Calculated properties

r2SCAN+U gives TiFeO3 [Pna21] a V/N of 10 Å3/atom. Experiment gives TiFeO3 (R-3) a volume of 10.53 Å³/atom (diffraction). r2SCAN+rVV10 gives Cd2CsSe3 [P1] a first-step O2 uptake by mass of 6.9 %. r2SCAN gives SnTiCuS4 [Imma] (remark: the magnetic order is undecided) a site magnetic moment (max.) of 0.37 Bohr magnetons, a saturation magnetic polarisation J_s of 0.00 T and a min(E_non-FM) − E_FM of -2 meV per magnetic atom. HSE06 gives CuMgAs [Pnma] a computed energy gap of 0.2 eV.